DFT results

Task: estimate the HSE12 result for rhombohedral Ba2SrIn3Ge3H3 (R3) (in the unit cell of Ba2SrIn3Sn3H3).
Answer: calculated band gap 0.52 eV

Q: What does HSE06 give for GeC (R3m)?
A: The cell volume per atom is 11.9 Å³ per atom.

Task: estimate the HSE06 result for orthorhombic PtNi7B4 (Cmm2).
Answer: E_f -0.20 eV/atom

Task: estimate the HSE06 result for rhombohedral Na4KI5 (R-3m).
Answer: calculated band gap 4.62 eV

Q: What does r2SCAN give for a 2D sheet of VI3?
A: The average distance from each atom to its closest neighbor is 2.761 Å, the thickness between the outermost atoms is 3.186 Å, the lattice constant a is 7.107 Å and the mean bond length between the I site and its 2 nearest neighbours is 2.761 Å.

Task: estimate the r2SCAN result for monoclinic Sc5InN6 (P2/m).
Answer: harmonic average of the effective mass of holes over crystal directions 0.473 m0

Q: What does PBEsol give for tetragonal Mn2Fe3Co5 (P4/mmm) (at p = 6 GPa)?
A: The cell volume per atom is 10.0 Å³ per atom.

Q: What does HSE06 give for Sr2SiGeH12 (R-3m)?
A: The lattice constant a is 6.681 Å, the length of lattice vector c is 12.51 Å, the density is 2.967 g/cm^3, the average distance from each atom to its closest neighbor is 1.741 Å, the minimum first-shell coordination distance d_min of Si is 1.593 Å and the distance from Si to its farthest first-shell neighbor is 1.593 Å.

Q: What does r²SCAN+rVV10 give for R-Nb2O5 (C2/m) (+1.5% biaxial strain in the (100) plane)?
A: The harmonic average of the effective mass of holes over crystal directions is 1.953 m0, the strain energy per atom is 4.516 meV atom⁻¹ and the direction-averaged in-plane stress σip (positive for tension) is 3.314 GPa.

Task: estimate the SevenNet-l3i5 (machine-learned potential) result for cubic BaPbHf2O6 (Fm-3m).
Answer: bulk modulus B 160 GPa

Task: estimate the r2SCAN result for Hf3Au (P4/mmm) (remark: doubtful).
Answer: cell volume per atom 20.6 Å³ per atom

Q: What does r2SCAN give for InScZnO4 (R3m) (+2% biaxial strain in the (0001) plane)?
A: The cell volume per atom is 13.0 Å³ per atom.

Q: What does PBEsol give for hexagonal CsGdO2 (P63/mmc)?
A: The maximum site-projected spin moment is 6.771 Bohr magnetons.

Task: estimate the HSE12 result for cubic Mn3Sn (Fm-3m) (remark: not the ground state).
Answer: average DOS within approximately ±0.2 eV of the Fermi level 0.456 states/eV per atom, spin polarization P close to the Fermi level -63.53 % and maximum site-projected spin moment 4.283 Bohr magnetons
In experiments on Mn3Sn (hexagonal, AB-stacked breathing kagome, P63/mmc), the ordered moment is 3 μB (for Mn, neutron diffraction).

Q: What does r²SCAN0 give for monoclinic ZrSn2S4Se2 (C2/m) ((001) biaxial strain, ε = +1.5%)?
A: The calculated band gap is 2.03 eV.

Task: estimate the PBEsol result for tetragonal W5Si3 ((110) biaxial strain, ε = +1.6%).
Answer: average DOS within approximately ±0.4 eV of the Fermi level 0.598 states/eV per atom, strain energy per atom 11.37 meV atom⁻¹ and direction-averaged in-plane stress σip (positive for tension) 7.556 GPa